Computed values

When Re4Si7 in No. 8 is calculated with r²SCAN+rVV10, corrected for spin-orbit coupling, the formation energy from the elements is -0.40 eV/atom. We ran HSE06+D3 on α-VIr in Cmmm and found that its formation energy from the elements is -0.72 eV/atom. When ferroelectric sodium nitrite is calculated with optB86b-vdW, the rigidity modulus μ of the isotropic aggregate is 11.9 GPa, the aggregate Young's modulus is 31.5 GPa, the Poisson's ratio (polycrystalline average) is 0.318, the C11 is 35.3 GPa, the C12 is 23.0 GPa and the C13 is 10.6 GPa. When zinc-blende boron monophosphide in No. 216 (on the r2SCAN structure) is calculated with r²SCANh, the computed bandgap energy is 1.93 eV. In the lab, it shows a band gap of 2.0 eV (300 K). When chalcopyrite cadmium tin diphosphide in No. 122 (on the r2SCAN+rVV10 structure) is calculated with HSE06 with spin-orbit coupling, the computed minimum direct band gap is 1.19 eV. When it is measured, the band gap is 1.17 eV (chalcopyrite, direct, lowest interband transition A). We ran r²SCAN+rVV10 on zinc chromite in No. 227 and found that its computed minimum direct band gap is 2.63 eV. When C14 ZrAl2 in P63/mmc is calculated with r²SCAN-L, the unit cell dimension a is 5.261 angstrom and the c-axis lattice parameter is 8.702 angstrom. Experiment gives it a = 5.282, c = 8.748 Å (Zn2Mg type). We ran B3LYP on elemental lead in No. 225 and found that its unit cell dimension a is 5.098 angstrom. In the lab, Pb (Fm-3m) shows a = 4.949 Å (fcc). We ran r²SCANh on α-manganese(II) molybdate in No. 12 and found that its formation energy from the elements is -2.16 eV/atom. Experimentally, MnMoO4 (C2/m) has a formation enthalpy of -1192 kJ/mol, or -2.059 eV/atom (298 K). When caesium in No. 225 is calculated with PBE0, the unit cell dimension a is 7.872 angstrom. When titanium trisulphide in No. 11 (on the r2SCAN+rVV10 structure) is calculated with HISS, the computed minimum direct band gap is 1.49 eV. Experimentally, it has a band gap of 0.9 eV (77 K, photocurrent spectroscopy). We ran MS2 on HgIn2Se4 in I-4 and found that its V/N is 29.1 Å³/atom. Experiment gives it a volume of 28.00 Å³/atom (diffraction). When pyrope (Al2Mg3Si3O12) is calculated with RPBE, the maximum phonon frequency at Γ with the non-analytical term correction is 1001 cm-1. When La2O2Te in I4/mmm is calculated with rVV10, the formation energy from the elements is -3.14 eV/atom. When spinel manganous ferrite in No. 227 is calculated with r2SCAN meta-GGA, the V/N is 10.8 Å³/atom. Measurements on MnFe2O4 (Fd-3m) find a volume of 10.96 Å³/atom (diffraction). We ran GGA-PBE on Rh2Si in No. 62 and found that its V/N is 13.4 Å³/atom. We ran SCAN on wurtzite cadmium monosulfide and found that its B0 is 62 GPa. As measured, it has a bulk modulus of 64.3 GPa. When perovskite rubidium cobalt trifluoride (on the r2SCAN+U structure) is calculated with HSE06 hybrid DFT (remark: on the structure from r²SCAN+U), the optical permittivity ε_opt is 2.36. Measurements on it find an electronic permittivity of 2.18 (infrared reflectivity fit). We ran optB88-vdW on alpha-NiS in P63/mmc and found that its formation energy from the elements is -0.34 eV/atom. Experiment gives it a formation enthalpy of -92.8 kJ/mol (NiAs type, 298 K). We ran HSE06 hybrid DFT on KFeO2 in Pbca and found that its unit cell dimension a is 5.625 angstrom, its lattice constant b is 11.278 angstrom and its c-axis lattice parameter is 15.921 angstrom. In experiments on it, a = 5.577, b = 11.227, c = 15.89 Å (diffraction, on the paper's own axes). When rock-salt ytterbium(II) selenide in No. 225 is calculated with GGA-PBE, the computed bandgap energy is 0.00 eV. Experiment gives YbSe (Fm-3m) a band gap of 1.35 eV (lower end of a quoted experimental range). When vacancy-ordered double perovskite dicesium tin hexaiodide is calculated with HSE06 hybrid DFT, the unit cell dimension a is 11.957 angstrom. Experiment gives Cs2SnI6 (Fm-3m) a = 11.642 Å (cubic K2PtCl6 type, 300 K, powder XRD). When θ-copper dialuminide in No. 140 is calculated with optB88-vdW, the V/N is 15.0 Å³/atom. In experiments on it, the volume is 14.96 Å³/atom (diffraction). When fluorapatite (pentacalcium fluoride triphosphate) is calculated with revTPSS, the B0 is 87 GPa. Measurements on Ca5(PO4)3F (P63/m) find a bulk modulus of 98 GPa (fluorapatite).